At the r2SCAN level, cubic tantalum(IV) carbide shows a V/N of 11 Å3/atom. Measurements on it find a volume of 11.04 Å³/atom (diffraction).

According to PBEsol, Mn5Si3 (P63/mcm) has a V/N of 11 Å3/atom. Experiment gives it a volume of 12.44 Å³/atom (diffraction).

According to MACE-MPA-0+D3(BJ) (machine-learned potential), ZnLa2MnO6 (R-3) has a V/N of 12 Å3/atom.

According to r2SCAN, BaSrPbF6 (Imm2) (+2% axial strain in the [100] direction) has a V/N of 18 Å3/atom.

At the PBEsol level, Sr2BiSbO6 (R-3) shows a V/N of 15 Å3/atom.

According to r2SCAN+rVV10, Sn3HfS3Se5 (P3m1) ((0001) biaxial strain, ε = -2%) has a V/N of 24 Å3/atom.

According to r2SCAN, Pb2ZnSnTe4 (P4/mmm) (at 1 gigapascals) has a V/N of 31 Å3/atom.

At the LAK level, YTaN2O (P4mm) (at 10 gigapascals) shows a V/N of 13 Å3/atom.

At the PBEsol level, BaAuZn2Ge (I4mm) shows a V/N of 21 Å3/atom.

According to PBEsol, MgVSbO6 (Cm) has a V/N of 12 Å3/atom.

At the BEEF-vdW level, MgCd3S3Se (Pmmm) ((100) biaxial strain, ε = +1.5%) shows a V/N of 22 Å3/atom.

According to r2SCAN-L, ScTaRu (Pmmm) has a V/N of 17 Å3/atom.

At the r2SCAN level, hafnium(IV) silicate (F-43m) shows a V/N of 23 Å3/atom. In the lab, HfSiO4 (I41/amd) shows a volume of 10.73 Å³/atom (diffraction).

According to MACE-MPA-0 (machine-learned potential), Y3PdCd2 (P-3m1) has a V/N of 25 Å3/atom.

At the r2SCAN level, Zr6PtAl2 (P-62m) shows a V/N of 21 Å3/atom.

According to optPBE-vdW, L12 PtNi3 (Pm-3m) (+3% uniaxial strain along [110]) has a V/N of 12 Å3/atom.

According to LDA, Cr2Al (P-3m1) (spins parallel) has a V/N of 12 Å3/atom.

According to r2SCAN, CdHg4Se3STe (C2221) ((010) biaxial strain, ε = +2%) has a V/N of 30 Å3/atom.

According to PET-OMAD-S (machine-learned potential), BaZn2P2 (P-3m1) has a V/N of 21 Å3/atom. Experiment gives BaZn2P2 (I4/mmm) a volume of 21.37 Å³/atom (diffraction).

At the r2SCAN+D3(BJ) level, Y2Pd3ZnSi4 (P-4m2) (+2% biaxial strain in the (001) plane) shows a V/N of 17 Å3/atom.

At the PBEsol level, Hf2Ti2PdCu (Cmmm) (-2.4% biaxial strain in the (001) plane) shows a V/N of 17 Å3/atom.

At the rVV10 level, C4O2S4 (P21/c) (at 1.5 GPa) shows a V/N of 15 Å3/atom. When C4O2S4 (P21/c) at ambient pressure is measured, the volume is 17.27 Å³/atom (293 K, diffraction).

According to MACE-MPA-0+D3(BJ) (machine-learned potential), C3H6N10O3 (P1) (at 6 gigapascals) has a V/N of 9 Å3/atom. As measured, C3H6N10O3 (P1) at ambient pressure has a volume of 9.53 Å³/atom (296 K, diffraction).

At the r2SCAN level, Y3Cu4Ge4 (Immm) (+3% axial strain in the [001] direction) shows a V/N of 18 Å3/atom.

According to HSE06, SrPbH2O2ClBr (P3m1) (-0.8% uniaxial strain along [11-20]) has a V/N of 20 Å3/atom.

According to PET-OMat-S (machine-learned potential), Mn3Cu2Mg3 (Immm) has a V/N of 16 Å3/atom.

According to MACE-MPA-0 (machine-learned potential), La4CuO7 (C2/m) (-1.6% axial strain in the [100] direction) has a V/N of 15 Å3/atom.

According to r2SCAN, HgZn3Se2Te2 (Pmm2) has a V/N of 27 Å3/atom.

According to r2SCAN, Ca5Ag4Al (P4/mmm) has a V/N of 25 Å3/atom.

According to PBEsol, Ta6InBi (Pm-3) has a V/N of 19 Å3/atom.

At the r2SCAN level, SnGeSi4N8 (Pm) (-1% uniaxial strain along [100]) shows a V/N of 12 Å3/atom.

According to PBEsol, TaMnNi2 (P4/mmm) has a V/N of 12 Å3/atom.